DFT results

tetragonal Sr2MnO2Cl2 (space group I4/mmm, No. 139), ε_[001] = -0.8%, uniaxial by HSE06 -> V/N 18.7 Å³ per atom
cubic VIrSi (space group F-43m, No. 216) by PBEsol -> polycrystalline Poisson's ratio ν (Hill average) 0.333, longitudinal wave velocity of the polycrystalline aggregate 5.817 km/s, vt (polycrystal) 2.909 km/s, θD from elastic constants 390.7 K
rhombohedral Sc3Sb2 (space group R-3m, No. 166) by M06-SX -> theoretical bandgap energy 0.00 eV
tetragonal In4NPAs2 (space group I-4, No. 82) by LDA -> V/N 23.2 Å³ per atom
cubic AgSnSb (space group F-43m, No. 216) by PET-OMAD-S (machine-learned potential) -> formation energy 0.06 eV per atom
löllingite (iron diarsenide), pressurized to 4 GPa by PET-OMAD-S (machine-learned potential) -> V/N 14.4 Å³ per atom [expt.: FeAs2 (Pnnm) at ambient pressure: volume = 15.24 Å³/atom (diffraction)]
In3Al2AsSb4 (space group R3m) by BEEF-vdW -> theoretical bandgap energy 0.00 eV
rhombohedral Be3Hg2SSe4 (space group R3m, No. 160) by r2SCAN (remark: doubtful: the gap is so narrow that the bands may be inverted) -> orientationally averaged effective hole mass (harmonic average) 0.189 m0
hexagonal titanium monoxide (space group P-62m, No. 189), -0.8% (10-10) biaxial strain by PET-MAD-S 1.6 (machine-learned potential) -> V/N 10.2 Å³ per atom [expt.: unstrained TiO (Fm-3m): volume = 9.89 Å³/atom (diffraction)]
orthorhombic Zn7Se6Te (space group Imm2, No. 44) by Stillinger-Weber (force field) -> bulk modulus B 69 GPa
tetragonal magnesium boron nitride (space group P4/mmm, No. 123), ε_[001] = +1%, uniaxial by PBEsol (remark: without LO-TO splitting) -> ω_max(Γ) 1735 cm-1
PtRh4Au4 (space group I4/mmm) by r2SCAN -> theoretical bandgap energy 0.00 eV
monoclinic NaLi2V3O6 (space group Cm, No. 8), in the NaLi2Nb3O6 lattice by PBEsol -> lowest zone-center optical phonon frequency (negative if imaginary) 123.1 cm-1
tetragonal EuTi2Ir2 (space group I4/mmm, No. 139) by PET-OMat-S (machine-learned potential) -> V/N 20.0 Å³ per atom
orthorhombic LiMgGaO3 (space group Imm2, No. 44) by MVS -> electron effective mass m* 0.37 m0
tetragonal Hf2TiC3 (space group I4/mmm, No. 139), in the Hf2ZrC3 lattice by WC -> N(E) within ~0.2 eV of EF 0.148 states/eV per atom
MnSi2 (space group P4/mmm) by WC -> V/N 12.8 Å³ per atom
triclinic In2PbICl5 (space group P1, No. 1) by HSE06 -> theoretical bandgap energy 2.88 eV
WAs2 (space group P-6m2) by LDA -> theoretical bandgap energy 0.00 eV
FeCu2Sn4 (space group I4/mmm) by optB86b-vdW -> N(E) within ~0.2 eV of EF 0.481 states/eV per atom
Cu6SiO8 (space group F-43m) by MACE-MPA-0 (machine-learned potential) -> V/N 15.2 Å³ per atom
trigonal GaPbIO6 (space group P312, No. 149) by DD-r2SCANH -> theoretical bandgap energy 4.04 eV
rhombohedral In2ScAlAs4 (space group R3m, No. 160) by HSE06 -> theoretical bandgap energy 1.44 eV
Y2RuNiZn (space group Imm2), +1% biaxial strain in the (001) plane by PBEsol (remark: without LO-TO splitting) -> ω_max(Γ) 207 cm-1